First-principles data

RPBE gives the (001) surface of Hf4Bi3Te (space group Pmmn) a H adsorption energy (RPBE) of -0.45 eV, an OH adsorption energy (RPBE) of 0.63 eV and a RPBE adsorption energy of H relative to that of OH of -1.08 eV. r2SCAN predicts that Ni3Si2O5(OH)4 (space group P31m) has a calculated lowest direct bandgap of 2.86 eV. r2SCANh gives CaSiTeO6 (space group P312) a formation energy per atom of -2.31 eV/atom. r2SCAN+rVV10 gives AlSiP₃ (space group No. 62) a crystallographic density Dx of 2.79 g/cm3, a decomposition energy (negative if stable) of 4 meV atom⁻¹ and an energy of cohesion of 4.24 eV/atom. r2SCAN+rVV10 predicts that Ba₂Pt₂In (space group No. 15) has a volume of 27.1 A^3/atom. the study of a defect (r2SCAN+rVV10, along one configuration coordinate) gives a substitutional scandium impurity at the tellurium site in Te₂SeO₇ (space group No. 31) a FWHM of the defect emission band at 300 K of 0.67 eV and a Huang-Rhys factor of the defect of 17.5. r2SCAN gives the (1 1 1) surface plane of Mn₃FeCo₄ (space group No. 123) a work function φ of 4.36 eV. r2SCAN predicts that the (10-14) surface of Sc2MgO (space group R-3m) has a ΔE_ads of undissociated H₂O at the r²SCAN level of -0.82 eV. the study of doping limits (r2SCAN, against HSE06's band edges) predicts that Al₂SiTe (space group No. 122) has an n-type Fermi-level pinning position below the conduction band edge of 0.06 eV, a p-type doping limit relative to the valence band maximum of 0.49 eV and a lower of the two doping limits, each measured into the gap from its band edge of 0.06 eV. r2SCAN predicts that the (3 1 0) surface plane of LiTi₄N₅ (space group No. 87) (slab: large) has a F adsorption energy (r2SCAN) of -1.73 eV. r2SCAN predicts that Hg2GeSe4 (space group I-4) has a volume of 27.2 A^3/atom. Experimentally, it has a volume of 25.87 Å³/atom (150 K, diffraction). PBEsol gives SrNi₃ (space group No. 166) a volume of 14.9 A^3/atom.